First-principles data

Formula & Symmetry & System & Theory & Remark & Result & measured \\
\hline
Zn$_{2}$PI & - & atomically thin sheet & PW91+SOC & doubtful & electron affinity 3.3 eV & - \\
CuSb$_{4}$ & Ccce, No. 68 & - & PBE & doubtful: it includes the strain energy of another functional's geometry & energy of formation 0.2 eV per atom & - \\
Na$_{2}$NbAsO$_{6}$ & R32, No. 155 & - & PBE & - & volume 15 Å³ per atom & - \\
ordered Ga$_{0.5}$Al$_{0.5}$N & P3m1, No. 156 & - & MS2 & - & calculated smallest direct gap 2.678 eV & - \\
Al$_{2}$NP & P$\bar{4}$m2, No. 115 & - & PBE+D3(BJ) & - & density of states within about 0.2 eV of the Fermi level 0.084 states/eV per atom & - \\
ordered AlP$_{0.8}$Sb$_{0.2}$ & I$\bar{4}$, No. 82 & - & MACE-MPA-0 (machine-learned potential) & - & bulk modulus 88 GPa & - \\
Na$_{2}$H$_{8}$AsPO$_{10}$ & Pm, No. 6 & under 6 GPa & PBEsol & - & mean electron mass 0.69 electron masses & - \\
ZrW$_{3}$N$_{4}$ & C2/m, No. 12 & - & PET-OMat-S (machine-learned potential) & - & lowest optical phonon at the zone centre (negative if imaginary) -188.1 cm⁻¹ & - \\
TaNbAsP & Imm2, No. 44 & under 10 GPa & PBE & doubtful & mean Fermi velocity 3.293 10⁵ m/s & - \\
ordered Ta$_{0.5}$Nb$_{0.5}$Se$_{4}$ & P422, No. 89 & - & MACE-MPA-0 (machine-learned potential) & - & shear modulus (Hill average) 32.14 GPa; Young's modulus (Hill average) 79.63 GPa; elastic constant C11 109.6 GPa; elastic constant C12 32.61 GPa; elastic constant C13 15.52 GPa; elastic constant C33 111.7 GPa & - \\
Ni3SO6 & R3 & spins alternating (10-10) planes & r2SCAN & - & largest spin moment on one atom 1.604 μB & - \\
Ag2ZnSnS4 & I-42m & - & SevenNet-0 (machine-learned potential) & - & energy of formation -0.4 eV per atom & - \\
SbB$_{3}$N$_{4}$ & Pmm2, No. 25 & - & vdW-DF & doubtful: it includes the strain energy of another functional's geometry & energy of formation -0.2 eV per atom & - \\
Mo6TlTe8 & R-3 & - & PBEsol & - & density of states within about 0.4 eV of the Fermi level 0.405 states/eV per atom & - \\
3R-WS2 & R3m & at 1 GPa & PBE+D3(BJ) & - & volume 17 Å³ per atom & WS2 (R3m) at ambient pressure: volume = 17.74 Å³/atom (diffraction) \\
w-BN & P63mc & -1% biaxial strain in the (11-20) plane & non-SCC DFTB (tight binding) & - & energy relative to the unstrained cell 2.981 meV/atom; mean in-plane stress, positive in tension -7.707 GPa & - \\
Cd$_{6}$Te$_{5}$Se & P31m, No. 157 & ε$_{biax}$ = +1.6% in the (0001) plane & PBE & - & mean electron mass 0.05 electron masses & - \\
double perovskite Cs$_{2}$InSbBr$_{6}$ & - & - & CHGNet 0.3.0+D3(BJ) (machine-learned potential) & - & volume 39 Å³ per atom & - \\
Ga2PAs & P3m1 & - & PET-OMAD-S (machine-learned potential) & - & lowest optical phonon at the zone centre (negative if imaginary) 59.16 cm⁻¹ & - \\
Cu$_{4}$CoPtNi$_{2}$ & P4mm, No. 99 & - & PET-OMat-S (machine-learned potential) & - & energy of formation 0.1 eV per atom & - \\
InGa$_{2}$AlSb$_{4}$ & Pmm2, No. 25 & uniaxial ε_[100] = -1.5%, ε$_{⊥}$ = 0 & PET-OMAD-S (machine-learned potential) & - & energy relative to the unstrained cell 1.823 meV/atom; uniaxial stress, positive in tension -1.289 GPa & - \\
ZrPd$_{4}$AuZn$_{2}$ & R$\bar{3}$m, No. 166 & - & PBE & - & volume 16 Å³ per atom & - \\
TaVNbCN$_{2}$ & Amm2, No. 38 & - & r2SCAN & - & volume 11 Å³ per atom & - \\
NbMo$_{2}$Al$_{6}$ & C222, No. 21 & - & PBEsol & - & volume 16 Å³ per atom & - \\